DFT (r2SCAN) gives Al2Hf2O7 in C2/m a lattice parameter along the a axis of 7.511 Å, a cell parameter along the b axis of 7.253 Å, a c of 5.217 Å, a ρ of 6.407 g/cc, an avg. NN distance r_NN of 1.805 Å and a cell angle beta (conventional cell) of 107.5 °.

MACE-MPA-0 (machine-learned potential) gives orthorhombic KNa5As2 in No. 71 (remark: without LO-TO splitting) a highest-frequency Γ mode without LO–TO splitting of 241 cm⁻¹.

hybrid DFT (HSE06) gives tetragonal Ag2NiAu in No. 123 (under 3 GPa pressure) a mean Fermi speed of 7.179 10⁵ m/s.

DFT (PBEsol) predicts that tetragonal Cu4CoAl5 in No. 123 has a V/N of 12.6 Å³/atom.

PBEsol+DMFT predicts that trigonal NiCo4Pd in No. 156 has a largest screened d-shell local moment in the paramagnetic phase of 1.049 μ_B, a largest unscreened (instantaneous) d-shell local moment of 1.700 μ_B and a quasi-particle mass in units of the bare band mass of 2.286.

MGGAC predicts that orthorhombic MgHg2ZnO4 in No. 25 (keeping the MgCd2ZnO4 lattice) has a density of states N(E) averaged over approximately E_F ± 0.2 eV of 0.104 states/eV per atom.

hybrid DFT (HSE06) gives K3Nb2S11 in C2/c a computed E_g (direct) of 2.369 eV.

hybrid DFT (HSE06) gives Mn2CoInN in P4/mmm (+2% biaxial strain in the (001) plane, other dimensions held) a computed band-gap energy of 0.00 eV.

DFT (r2SCAN) predicts that PdGe2 in Cmce has a V/N of 17.4 Å³/atom.

SevenNet-0 (machine-learned potential) predicts that SrCaSn2O6 in P4/mmm has a ΔH_f of -2.17 eV atom⁻¹.

DFT (LDA) gives wurtzite-stannite Cu2CdGeS4 in Pmn21 (+1% biaxial strain in the (010) plane) a V/N of 19.3 Å³/atom. Experimentally, unstrained Cu2CdGeS4 (Pmn21) has a volume of 19.85 Å³/atom (diffraction).

DFT (r2SCAN) predicts that tetragonal Rh3Ni3Ru2Al8 in No. 123 (+0.5% biaxial strain parallel to (001)) has a V/N of 12.8 Å³/atom.

rev-vdW-DF2 predicts that trigonal PtSeTe in No. 156 has a density of states N(E) averaged over approximately E_F ± 0.2 eV of 0.353 states/eV per atom and a mean Fermi speed of 5.269 10⁵ m/s.

PET-OMat-S (machine-learned potential) gives LiNbO3-type zinc metastannate in No. 161 (-0.75% biaxial strain parallel to (11-20)) a V/N of 11.7 Å³/atom.

DFT (PBEsol) gives monoclinic CdWSe4 in No. 13 (keeping the MgWSe4 lattice) an avg. NN distance r_NN of 2.446 Å and a mean Cd-site bond distance (CN = 6) of 2.734 Å.

DFT (LDA) gives orthorhombic SrPbGeSe4 in No. 40 (under +3.6% shear between [100] and [010]) a strain energy of 1.693 meV per atom and a τ of 0.567 GPa.

hybrid DFT (HSE06) gives rhombohedral Pt4GeTe5 in No. 166 (+2.4% biaxial strain parallel to (11-20)) a density of states N(E) averaged over approximately E_F ± 0.2 eV of 0.406 states/eV per atom.

hybrid DFT (HSE06) predicts that hexagonal Ti4Al3 in No. 191 (under uniaxial strain of -1% in the [11-20] direction) has a V/N of 16.0 Å³/atom.

hybrid DFT (HSE06) gives hexagonal RbPbP in No. 186 a ρ of 5.343 g/cc, an avg. NN distance r_NN of 2.926 Å, a lattice parameter along the a axis of 4.186 Å, a c of 13.25 Å and a mean P-site bond distance (CN = 3) of 2.740 Å.

rev-vdW-DF2 gives GeS in Imm2 a lattice parameter along the a axis of 3.745 Å, a cell parameter along the b axis of 11.75 Å, a c of 4.122 Å, a ρ of 3.833 g/cc and an avg. NN distance r_NN of 2.420 Å. Experimentally, GeS (amorphous) has a density of 3.31 g/cm³.

PET-OMat-S+D3(BJ) (machine-learned potential) predicts that rhombohedral CH6BF4N3 in No. 160 (under 4 GPa pressure) has a V/N of 7.8 Å³/atom. Experiment gives CH6BF4N3 (R3m) at ambient pressure a volume of 9.73 Å³/atom (diffraction).

MACE-MPA-0 (machine-learned potential) predicts that monoclinic Ca2ScRuO6 in No. 12 has a frequency of the lowest Γ-point optical mode (negative values denote imaginary frequencies) of 88.45 cm⁻¹.

TASK predicts that rhombohedral CsRb3Gd4Se8 in No. 166 has a magnetic moment of 1.75 μB per atom.

DFT (PBEsol) gives X2-yttrium orthosilicate (-1% biaxial strain parallel to (001)) a computed band-gap energy of 4.89 eV. As measured, unstrained Y2SiO5 (C2/c) has an optical gap of 6.69 eV (8 K).

hybrid DFT (HSE06) gives trigonal MgHg2Zn3Te6 in No. 156 a V/N of 31.9 Å³/atom.

hybrid DFT (HSE06) gives orthorhombic Hf2WNi4Ge4 in No. 71 a density of states N(E) averaged over approximately E_F ± 0.4 eV of 0.392 states/eV per atom.

DFT (r2SCAN) predicts that perovskite-type Mn4C in No. 221 (under uniaxial strain of +2.4% in the [001] direction) has a computed band-gap energy of 0.00 eV.

DFT (PBEsol) gives CsRbOsCl4Br2 in I-4m2 a frequency of the lowest Γ-point optical mode (negative values denote imaginary frequencies) of 36.65 cm⁻¹.

DFT (PBEsol) predicts that tetragonal Lu2NBi in No. 129 has an incompressibility of 82 GPa.

DFT (r2SCAN) predicts that trigonal BaCd2P2 in No. 164 has a frequency of the lowest Γ-point optical mode (negative values denote imaginary frequencies) of 69.17 cm⁻¹.

SOGGA11 gives monoclinic Cr2TiTe2Se2 in No. 8 (under uniaxial strain of -0.5% in the [100] direction) a density of states N(E) averaged over approximately E_F ± 0.2 eV of 0.616 states/eV per atom, a spin polarisation near the Fermi level of 38.88 % and a largest single-site spin moment (m_max) of 3.090 μ_B.

evGW0@r2SCAN gives monoclinic In3AsS3 in No. 8 a strong optical absorption onset E_onset at 10 μm⁻¹ of 3.176 eV, a reflectance (589 nm) of 20.64 %, a real refractive index (589 nm) of 2.662, an extinction coefficient at 589 nm of 0.074, a real refractive index (193 nm) of 2.496 and an extinction coefficient at 193 nm of 1.894.